compound  symmetry  system  theory  remark  result  experiment
BiInAsP  R3m, rhombohedral  2 + 2 superlattice  PBEsol  -  volume 23.3 Å³/atom  -
Ti2Al3Pt3  R-3m, rhombohedral  1 + 1 superlattice  rev-vdW-DF2  -  density of states within about 0.4 eV of the Fermi level 0.650 states/eV per atom  -
Mg2CoRhGa3  P2/m  2 + 2 superlattice  PBEsol  -  formation energy -0.39 eV/atom  -
YPdAsP  P4/nmm, tetragonal  -  MS1  -  density of states within about 0.4 eV of the Fermi level 0.658 states/eV per atom  -
wurtzite gallium monoarsenide  P63mc, hexagonal  -  SevenNet-l3i5 (machine-learned potential)  -  volume 23.8 Å³/atom  GaAs (F-43m): volume = 22.59 Å³/atom (diffraction)
Ti2Ni  I4/mmm, tetragonal  -  r²SCAN  -  density of states within about 0.4 eV of the Fermi level 0.811 states/eV per atom  -
Ir2In3  P-3m1, trigonal  -  r²SCAN  -  formation energy -0.23 eV/atom  -
SrMgPF  P4/nmm  -  PBEsol  -  median energy of the optical transitions 4.596 eV  -
Ti2Cu5Ni5  Pmmm, orthorhombic  1 + 1 superlattice  r2SCAN+rVV10  -  formation energy -0.15 eV/atom  -
MgZnSn2Sb4  P2221, orthorhombic  2 + 2 superlattice  HSE06  -  volume 33.2 Å³/atom  -
cubic perovskite BaNbO3  Pm-3m, cubic  -  HSE06  -  calculated band gap 0.00 eV  -
YLuTa2S8  P2/m, monoclinic  1 + 1 superlattice  SevenNet-0+D3(BJ) (machine-learned potential)  -  shear modulus (Hill average) 19.31 GPa; Young's modulus (Hill average) 48.77 GPa; Poisson's ratio (Hill average) 0.263  -
Ca2LuGeN  P4/mmm, tetragonal  -  SevenNet-0 (machine-learned potential)  -  volume 20.8 Å³/atom  -
V2CGe MAX phase  -  -  PET-MAD-S 1.6 (machine-learned potential)  -  volume 11.8 Å³/atom  -
L12 FePt3  Pm-3m, cubic  -  r²SCAN  not the ground state  net magnetic moment 1.19 μB/atom  Fe0.25Pt0.75 (alloy, Fm-3m): saturation moment per atom = 0.94 μB (4.2 K, magnetization)
Co2PtCu3  Amm2, orthorhombic  -  SevenNet-0 (machine-learned potential)  -  bulk modulus 159 GPa  -